A (100) slab of monoclinic ordered Sc0.4In0.2Al0.4N [C2/m] (slab thickness = 13.2 Å) was studied in GGA-PBEsol, where its mean NN distance equals 2.036 angstrom, its slab thickness between the outermost nuclei equals 12.14 angstrom and its shortest interatomic contact equals 1.850 angstrom. Within rev-vdW-DF2, an ultrathin sheet of monoclinic ordered GeS0.5Se0.5 [P2_1/m] (layer number N = 1) is found to have an ionization potential (IP) of 4.81 eV. Measurements on GeS0.5Se0.5 (alloy, Pnma) find an ionisation energy of 5.6 eV (XPS). Neutral antisite In on the Sb sublattice (site 5 of 6) in triclinic In2Al5AsSb6 [P1] (28-atom cell, μi = μi(pure element)) was studied in r2SCAN meta-GGA (remark: doubtful: it includes the strain energy of another functional's geometry), where its defect formation energy equals 2.10 eV. Within RPBE+D3+SOC, the (110) surface of CsLaSi4 [C2221] (6.7 Å film) is found to have an E_vac − EF of 2.16 eV. Neutral H at an interstitial site in orthorhombic Al6P5As [Pmm2] (24-atom simulation cell) was studied in PBE+D3 (remark: doubtful), where its total spin magnetic moment of the cell equals 0.110 μB and its maximum site-projected spin moment equals 0.053 μB. Within GGA-PBEsol, gamma′-TaCo3 is found to have a volume per atom of 11.6 Å^3/atom. As measured, it has a volume of 12.36 Å³/atom (diffraction). Within GGA-PBE, N at the C position in cubic Ge7C [P-43m] (sublattice concentration 1/4) is found to have a substitutional energy of -0.14 eV. A neutral Ni vacancy in CeNiAs [P63/mmc] (24-atom cell) was studied in GGA-PBE, where its total spin magnetic moment of the cell equals 6.907 μB and its maximum site-projected spin moment equals 0.682 μB.